{"formula": "Ta2ZrSiC4", "sg": "P3m1", "xc": "PBEsol", "average volume per atom [A^3/atom]": 13.4}
{"formula": "La-Pd-Cu-Cd compound LaPdCuCd", "sg": "R3m", "xc": "vdW-DF3-opt2", "remark": "doubtful: it includes the strain energy of another functional's geometry", "enthalpy of formation [eV atom⁻¹]": -0.44}
{"formula": "Fe-Pt compound FePt5", "sg": "C2/m", "xc": "r2SCAN", "computed electronic band gap [eV]": 0.00}
{"formula": "CoWAs2", "sg": "P63/mmc", "xc": "MACE-MPA-0 (machine-learned potential)", "C44 [GPa]": 119.9, "Hill-averaged Poisson ratio": 0.314, "polycrystalline longitudinal elastic wave velocity v_l [km/s]": 4.943, "aggregate shear-wave velocity V_S [km/s]": 2.572, "elastic-constant Debye temperature T_D [K]": 347.3}
{"formula": "ScB6As7", "sg": "R3", "xc": "PET-OMat-S (machine-learned potential)", "isotropic shear modulus μ (Hill approximation) [GPa]": 54.14, "VRH Young's modulus [GPa]": 138.5, "C11 [GPa]": 168.5, "C12 [GPa]": 67.65, "C13 [GPa]": 63.63, "C33 [GPa]": 218.3}
{"formula": "GaYB6N8", "sg": "Pmm2", "case": "at 1 GPa", "xc": "r2SCAN+rVV10", "average volume per atom [A^3/atom]": 9.8}
{"formula": "ordered Mg0.75Cd0.25F2", "sg": "Cmmm", "xc": "PBEsol", "average volume per atom [A^3/atom]": 12.0}
{"formula": "ordered Hf0.75Zr0.25Se0.75Te1.25", "sg": "P3m1", "xc": "optPBE-vdW", "DOS near E_F (about ±0.4 eV) [states/eV per atom]": 0.254}
{"formula": "AgLi2InF6", "sg": "R3", "xc": "evGW0@r2SCAN", "computed electronic band gap [eV]": 5.84}
{"formula": "Ti-Fe-Co-Ga compound TiFeCoGa", "sg": "F-43m", "xc": "PBEsol", "calculated density [g/cm^3]": 8.204, "nearest-neighbor distance averaged over all atoms [Å]": 2.481, "cell parameter a [Å]": 5.730, "Ga-site bond length averaged over the 8 nearest neighbours [Å]": 2.481}
{"formula": "Zn3Be2S4Te", "sg": "R3m", "xc": "WC", "electron band mass [mₑ]": 0.20}
{"formula": "rubidium vanadium bromide (RbVBr3)", "sg": "P6_3/mmc", "case": "+1.5% uniaxial strain parallel to [1-100]", "xc": "MACE-MPA-0 (machine-learned potential)", "average volume per atom [A^3/atom]": 33.1, "experiment": "unstrained RbVBr3 (P63/mmc): volume = 29.85 Å³/atom (diffraction)"}